Simulation summary

crystal  space group  case  functional  result  measured
CsIr2GaSi  I4mm  (001) surface  DFT (PBE)  surface energy 0.28 J/m2  -
F–Si(CH2)–O–Si–H dimers at +2% strain  -  -  VASP (PBE, half hole)  O 1s shift -0.89 eV; Si 2p shift of the left atom 1.81 eV; Si 2p shift of the right atom 1.12 eV  -
TaC on 1.8 nm HfO2 and 0.5 nm SiO2, oxygen plane with 3 N, contact plane with 4 Hf  -  -  Ours   (LDA)  threshold voltage -0.308 V; log10 of the gate leakage -0.260 A/cm²; effective work function 3.89 eV; work of separation 8.72 J/m²  -
calculated GeHBr(CN)2 structure  -  -  Ours   (PBE-D3)  lattice energy 81.8 kJ/mol; molar volume 82.0 cm³/mol  -
Pd/Pt/Ag(111) surface (T = 150 °C)  -  -  Ours   (PBE)  d-band centre -1.62 eV; lowest exchange energy with the second layer 0.03 eV; M-CO stretch of atop CO 482 cm⁻¹; C-O stretch of atop CO 2056 cm⁻¹  -
trigonal N2 Te1 Th2  P-3m1  compare: structure  RPBE  volume in RPBE 22.45 Å³ per atom; formation energy in RPBE -1.623 eV per atom  N2 Te1 Th2 (I4/mmm): volume = 21.81 Å³/atom (diffraction)
orthorhombic Ca2 Li2 O3  Immm  -  DFT (r2SCAN)  density 2.82 g/cm³; energy above competing phases 312 meV/atom; cohesive energy 4.64 eV/atom  -
Sc3Si5 on Si, 1/3 Al in plane 1, doped to 1 × 10²⁰ cm⁻³  -  -  Ours   (PBE)  electron barrier 0.268 eV; work of separation 2.60 J/m²; Fermi level's depth in the slab's own bands 0.00 eV; log10 of the p-type contact resistivity -8.14 Ω cm²  -
hexagonal Hf1 Os1 P1(11-21)  P-62m  -  DFT (r2SCAN)  surface energy 1.62 J/m2  -
cubic Cu6 Ga1 Zn1(111)  Fm-3m  -  learned potential, on a structure that it relaxed and DFT didn't  adsorption energy of H by a learned potential, which relaxed the structure -0.27 eV; adsorption energy of CH3 by a learned potential, which relaxed the structure 0.94 eV; adsorption energy of H less that of CH3 by a learned potential, which relaxed the structure -1.21 eV  -
orthorhombic Ba1 Ni1 Sn1  Pnma  -  DFT (r2SCAN)  density 6.95 g/cm³; energy above competing phases 233 meV/atom; cohesive energy 3.65 eV/atom; states at Fermi level 0.51 per eV per atom  -
tetragonal Cu3 Te2  P4/nmm  -  DFT (r2SCAN)  density 7.37 g/cm³; energy above competing phases 45 meV/atom; cohesive energy 3.28 eV/atom; states at Fermi level 0.39 per eV per atom  -
Cr³⁺-doped Rb2NaAlCl6 at 6 GPa  -  -  Ours   and PySCF (periodic CASCI)  ²E level 1.644 eV; Stokes shift of ⁴T2 0.299 eV; emission energy 1.391 eV  -
tetragonal La2 O2 Te1  I4/mmm  -  an optimally tuned hybrid (PBE-based, with a spin-orbit correction)  theoretical excess of the least direct gap over the band gap, by the optimally tuned hybrid 0.19 eV  -
orthorhombic As2 O3  Cmc2_1  -  DFT (r2SCAN)  electronic permittivity by r2SCAN 3.42  -
rhombohedral Al1 In1 O3  R3c  -  DFT (r2SCAN)  density 6.20 g/cm³; energy above competing phases 60 meV/atom; cohesive energy 5.42 eV/atom  -